Simulation summary

Task: estimate the GGA-PBEsol result for FeMg3S8 [R-3].
Answer: unit cell dimension a 8.284 Å and c-axis length 10.22 Å

Q: What does GGA-PBEsol give for ordered Ge0.25Si0.75 [Pmn2_1]?
A: The unit cell dimension a is 3.882 Å, the unit cell dimension b is 7.759 Å, the c-axis length is 5.483 Å, the theoretical density is 3.155 g/cc, the average nearest-neighbor distance is 2.361 Å and the shortest distance between non-H atoms is 2.350 Å.

Task: estimate the r²SCAN result for MgZnO2 [Pmc21].
Answer: unit cell dimension a 3.265 Å, unit cell dimension b 5.614 Å, c-axis length 5.153 Å, theoretical density 4.279 g/cc, average nearest-neighbor distance 1.965 Å and minimum distance between any two atoms 1.959 Å

Task: estimate the GGA-PBE result for Li2AgF4 [C2/c].
Answer: unit cell dimension a 11.22 Å, unit cell dimension b 5.947 Å, c-axis length 5.095 Å and angle between the a and c axes of the conventional cell 106.1 degrees

Task: estimate the GGA-PBE result for PtNi2 [P-3m1].
Answer: unit cell dimension a 2.662 Å and c-axis length 6.265 Å

Q: What does GGA-PBE give for lithium nickelate (LiNiO2) [I4_1/amd]?
A: The unit cell dimension a is 4.005 Å and the c-axis length is 8.346 Å.

Task: estimate the GGA-PBE result for GeSi2N4 [Pm].
Answer: unit cell dimension a 7.807 Å, unit cell dimension b 2.987 Å, c-axis length 7.818 Å, theoretical density 3.879 g/cc, average nearest-neighbor distance 1.764 Å and angle between the a and c axes of the conventional cell 119.8 degrees

Task: estimate the GGA-PBE result for tetragonal WSi2 [I4/mmm].
Answer: unit cell dimension a 3.229 Å, c-axis length 7.868 Å, theoretical density 9.714 g/cc, average nearest-neighbor distance 2.613 Å and minimum distance between any two atoms 2.605 Å
When WSi2 (I4/mmm) is measured, a = 3.211 Å and the density is 9.75 g/cm³ (MoSi2 type (C11b), X-ray density).

Task: estimate the r²SCAN result for yttrium(III) oxide (Y2O3) [R-3c].
Answer: unit cell dimension a 5.783 Å and c-axis length 15.08 Å

Task: estimate the GGA-PBE result for a gallium dopant on a germanium site (Ga_Ge) in Mg2TiGeO6 [R3] (1 in 4).
Answer: unit cell dimension a 5.070 Å, c-axis length 13.98 Å, average bond length at the dopant site (6 nearest neighbors) 2.030 Å and atomic volume change ΔΩ/Ω_0 0.712 %

Task: estimate the rev-vdW-DF2 result for Ni2SSe [P4mm].
Answer: unit cell dimension a 3.739 Å, c-axis length 4.854 Å, theoretical density 5.588 g/cc, average nearest-neighbor distance 2.241 Å and average interlayer spacing 4.854 Å

Task: estimate the r²SCAN result for CdZn5STe5 [P3m1].
Answer: unit cell dimension a 4.284 Å and c-axis length 21.21 Å

Q: What does GGA-PBEsol give for a 2D form of CrNbSe4?
A: The unit cell dimension a is 3.416 Å, the unit cell dimension b is 5.788 Å, the average nearest-neighbor distance is 2.491 Å, the out-of-plane distance between the outermost atoms is 3.261 Å and the mean interatomic distance between selenium and its 3 nearest neighbouring atoms is 2.524 Å.

Q: What does GGA-PBEsol give for AlB2-type zirconium diboride?
A: The unit cell dimension a is 3.156 Å, the c-axis length is 3.508 Å, the theoretical density is 6.191 g/cc, the average nearest-neighbor distance is 2.058 Å and the mean interatomic distance between zirconium and its 12 nearest neighbouring atoms is 2.529 Å.
When it is measured, a = 3.16, c = 3.53 Å (AlB2 type, approximate) and the density is 6.085 g/cm³ (theoretical density).

Task: estimate the PBE+D3(BJ) result for Pt3TeSe5 [P3m1].
Answer: unit cell dimension a 3.826 Å and c-axis length 14.52 Å

Task: estimate the GGA-PBE result for GaAl4As3Sb2 [R3m].
Answer: unit cell dimension a 4.192 Å, c-axis length 51.44 Å, theoretical density 4.110 g/cc, average nearest-neighbor distance 2.526 Å and minimum distance between any two atoms 2.487 Å

Q: What does PBE+D3(BJ) give for a chlorine dopant on a sulfur site (Cl_S) (next to 3 Mo) in TaMoS4 [P-6m2] (6.25% Cl)?
A: The unit cell dimension a is 3.228 Å, the c-axis length is 11.89 Å, the average bond length at the dopant site (3 nearest neighbors) is 2.480 Å and the atomic volume change ΔΩ/Ω_0 is -0.852 %.

Task: estimate the GGA-PBE result for CuAl [P4/mmm].
Answer: unit cell dimension a 2.810 Å, c-axis length 3.437 Å, theoretical density 5.540 g/cc, average nearest-neighbor distance 2.627 Å and minimum distance between any two atoms 2.627 Å
When CuAl (body-centered orthorhombic) is measured, the density is 5.13 g/cm³.

Task: estimate the GGA-PBEsol result for a chlorine dopant on a sulfur site (Cl_S) (next to 4 Mo) in Mo6SbS8 [R-3] (6.25% Cl).
Answer: unit cell dimension a 9.124 Å, c-axis length 11.12 Å, average bond length at the dopant site (4 nearest neighbors) 2.521 Å and atomic volume change ΔΩ/Ω_0 1.324 %

Task: estimate the GGA-PBEsol result for a bismuth dopant on a germanium site (Bi_Ge) in zinc-blende Si0.5Ge0.5 [F-43m] (1 in 16).
Answer: unit cell dimension a 5.590 Å, average bond length at the dopant site (4 nearest neighbors) 2.655 Å and atomic volume change ΔΩ/Ω_0 1.807 %

Task: estimate the r²SCAN result for a copper dopant on a cobalt site (Cu_Co) in MnCo [Pm-3m] (1 in 16).
Answer: unit cell dimension a 2.856 Å, average bond length at the dopant site (8 nearest neighbors) 2.524 Å and atomic volume change ΔΩ/Ω_0 1.425 %

Q: What does PBE+D3(BJ) give for Br substituting for S in Ga4Se3S [P3m1] (1 in 4)?
A: The unit cell dimension a is 3.773 Å, the c-axis length is 15.70 Å, the average bond length at the dopant site (3 nearest neighbors) is 2.712 Å and the atomic volume change ΔΩ/Ω_0 is 1.718 %.

Task: estimate the r²SCAN+D3(BJ) result for GeCrTe3 [R-3].
Answer: unit cell dimension a 6.864 Å, c-axis length 20.68 Å, theoretical density 5.993 g/cc, average nearest-neighbor distance 2.583 Å and average interlayer spacing 6.892 Å
In the lab, GeCrTe3 (R-3) shows a = 6.827, c = 20.562 Å (trigonal R-3 layered, single crystal, hexagonal setting, literature diffraction) and a density of 6.091 g/cm³ (trigonal, 293 K, calculated from X-ray cell).

Q: What does GGA-PBEsol give for P substituting for S in PbSnSSe [Pmm2] (25% P)?
A: The unit cell dimension a is 4.139 Å, the unit cell dimension b is 5.881 Å, the c-axis length is 4.279 Å, the average bond length at the dopant site (6 nearest neighbors) is 2.909 Å and the atomic volume change ΔΩ/Ω_0 is -1.880 %.

Task: estimate the GGA-PBE result for ordered Ge0.5Si0.5O2 [Cmmm].
Answer: unit cell dimension a 6.131 Å, unit cell dimension b 6.206 Å, c-axis length 2.799 Å, theoretical density 5.136 g/cc, average nearest-neighbor distance 1.824 Å and minimum distance between any two atoms 1.809 Å

Q: What does GGA-PBEsol give for Zr2PdNiSn2 [R3m]?
A: The unit cell dimension a is 4.377 Å and the c-axis length is 21.45 Å.

Q: What does GGA-PBE give for a tantalum dopant on a niobium site (Ta_Nb) in TiNbSi2 [Immm] (1 in 8)?
A: The unit cell dimension a is 3.569 Å, the unit cell dimension b is 4.551 Å, the c-axis length is 7.533 Å, the average bond length at the dopant site (12 nearest neighbors) is 2.814 Å and the atomic volume change ΔΩ/Ω_0 is -0.021 %.

Task: estimate the r²SCAN result for gold on a lattice site (Au_Ag) in elemental silver (Ag) (1 in 27).
Answer: unit cell dimension a 4.108 Å, average bond length at the dopant site (12 nearest neighbors) 2.909 Å and atomic volume change ΔΩ/Ω_0 0.095 %

Task: estimate the GGA-PBEsol result for ordered Sn0.1Ge0.9 [Cm].
Answer: unit cell dimension a 7.065 Å, unit cell dimension b 4.080 Å and c-axis length 16.83 Å

Task: estimate the GGA-PBEsol result for a zirconium dopant on an yttrium site (Zr_Y) in GdYPt2Bi2 [R3m] (1 in 4).
Answer: unit cell dimension a 4.702 Å, c-axis length 23.08 Å, average bond length at the dopant site (4 nearest neighbors) 2.752 Å and atomic volume change ΔΩ/Ω_0 -0.528 %

Task: estimate the GGA-PBEsol result for nickel monoaluminide (NiAl) [R-3m].
Answer: unit cell dimension a 4.049 Å, c-axis length 4.955 Å, theoretical density 6.067 g/cc, average nearest-neighbor distance 2.478 Å and mean interatomic distance between nickel and its 8 nearest neighbouring atoms 2.479 Å
Measurements on NiAl (Pm-3m) find a density of 5.86 g/cm³.

Q: What does GGA-PBEsol give for Fe3Co [Immm]?
A: The unit cell dimension a is 2.801 Å, the unit cell dimension b is 3.959 Å, the c-axis length is 7.944 Å, the theoretical density is 8.537 g/cc, the average nearest-neighbor distance is 2.423 Å and the minimum distance between any two atoms is 2.422 Å.